First-principles data

The (001) surface of Pt2NiTe3 [C2/m] (7.6 Å film) was studied in GGA-PBE, where its theoretical band gap equals 0.00 eV. Within GGA-PBE, a B2 cobalt aluminide(110) slab [Pm-3m] (film thickness 10.0 Å) is found to have a density of states within about 0.2 eV of the Fermi level of 0.588 states/eV per atom. The (11-20) surface of IrPtAl3 [P3m1] (4.2 Å film) was studied in WC, where its work function equals 4.76 eV. Within GGA-PBE, HfO₈Ti₂Zr [C222] is found to have a highest zone-centre vibration of the computed cell of 821.0 cm⁻¹. Neutral Va_S (site 1 of 3) in Hf₂S₆Sn [P-3m1] (36-atom supercell, referenced to the pure elements) was studied in PBE+D3(BJ), where its defect formation energy equals 4.30 eV. Within r²SCAN+D4, a CdO₂Zn(110) slab [P4/mmm] (film thickness 6.8 Å) is found to have a surface energy of 0.77 J/m2. Within PET-MAD-S 1.6 (machine-learned potential), YTh3 [Pm-3m] is found to have an energy of formation of 0.00 eV/atom. Within GGA-PBE, NiFe [R-3m] is found to have a net moment of 1.55 μB/atom. In the lab, Fe0.5Ni0.5 (alloy, Fm-3m) shows a saturation moment per atom of 1.69 μB (experimental value quoted from Swartzendruber et al.). Within GGA-PBEsol, the (0001) surface of Sc2O3 [P-3m1] (16.6 Å film) is found to have a surface energy of 0.61 J/m2. A sheet of GaInTe₂ [P6₃mc] (layer count 3) was studied in HSE03, where its theoretical smallest direct gap equals 1.211 eV. A sheet of Ga₈S₃Se₅ was studied in r²SCAN+D3(BJ) (remark: doubtful), where its electron affinity equals 3.60 eV. CdCsSeTe₂Y [Cmcm] was studied in GGA-PBE, where its energy of formation equals -1.19 eV/atom. The (110) surface of half-Heusler YAuSn [F-43m] (9.4 Å film) was studied in SCAN, where its work function equals 3.90 eV. A sheet of aluminium oxychloride (AlOCl) [Pmmn] (layer count 3) was studied in HSE06@PBE, where its theoretical smallest direct gap equals 7.588 eV. Te_S (site 4 of 4) in a sheet of Mo₃S₄Se₂ (1 out of 12) was studied in LDA (remark: doubtful), where its electron affinity equals 4.21 eV. Within optB88-vdW, a sheet of BiSbSeTe₂ [R3m] (1L nanosheet) is found to have a theoretical smallest direct gap of 1.112 eV.